| Crystal | Symmetry | Case | Theory | Result | experiment |
|---|---|---|---|---|---|
| In8Ru(PF6)7F6 | P-1 | (011) facet | DFT-r2SCAN | surface energy 0.07 J/m2 | - |
| Na3Mo2N5 | I4_1 | - | DFT-r2SCAN | density 3.54 g/cm³; energy above competing phases 1 meV/atom; cohesive energy 4.36 eV/atom | - |
| SrMgP3O2N5 | P2_1/c | - | DFT-HSE06 | calculated band gap 5.62 eV | - |
| InGa7Nb8O32 | Cm | - | r²SCANh | formation energy -2.57 eV/atom | - |
| LuTiTaO6 | P21/c | - | TASK | calculated excess of the least direct gap over the band gap in TASK 0.00 eV | - |
| layered perovskite strontium pyroniobate | Cmc2_1 | - | DFT-HSE06 | volume 13.9 Å³/atom | volume = 13.58 Å³/atom (diffraction) |
| LaNi2ZnAl4 | Immm | - | DFT-r2SCAN | net magnetic moment 0.00 μB/atom | - |
| RbSbTe2 | R-3m | (10-11) surface | r²SCAN+rVV10 | surface energy 0.28 J/m2 | - |